formula; space group; system; theory; volume [Å³/atom]; experiment
TiCo2Al; No. 123; -; GGA-PBEsol; 11.9; -
Ni2InSb; P21; at 8 GPa; LDA; 14.8; -
TaNbCo6; No. 187; [0001] axis strained uniaxially by -1.2%; GGA-PBEsol; 11.4; -
HgZnS2; P3m1; -; Stillinger-Weber (force field); 22.3; -
gallium(III) arsenide; No. 194; -; GFN1-xTB (tight binding); 19.8; GaAs (F-43m): volume = 22.59 Å³/atom (diffraction)
rhombohedral antimony; No. 166; -; GGA-PBE; 31.9; volume = 30.20 Å³/atom (diffraction)
Al3As2Sb; P3m1; -0.75% uniaxial strain along [0001]; r2SCAN+D3(BJ); 24.6; -
BaCoSO; No. 63; -; MACE-MPA-0 (machine-learned potential); 19.9; -
BiInTa2Se8; No. 3; under 2 GPa pressure; optB88-vdW; 25.2; -
As2Te3; C2/m; -; RPBE+D3; 29.8; volume = 28.47 Å³/atom (diffraction)
Nd4Co3Ga16; P4/mmm; -; GGA-PBE; 18.5; -
Hf4VN3; No. 194; -; PET-OMat-S (machine-learned potential); 13.6; -
GeSi4C4Sn; P3m1; -; GFN1-xTB (tight binding); 13.6; -
AlTaC2; No. 123; -; r2SCAN+rVV10; 10.4; -
YHf2Zr; Pmm2; +1.2% uniaxial strain along [001]; GGA-PBEsol; 23.7; -
LaZn; No. 221; -; revPBE; 27.4; volume = 26.37 Å³/atom (diffraction)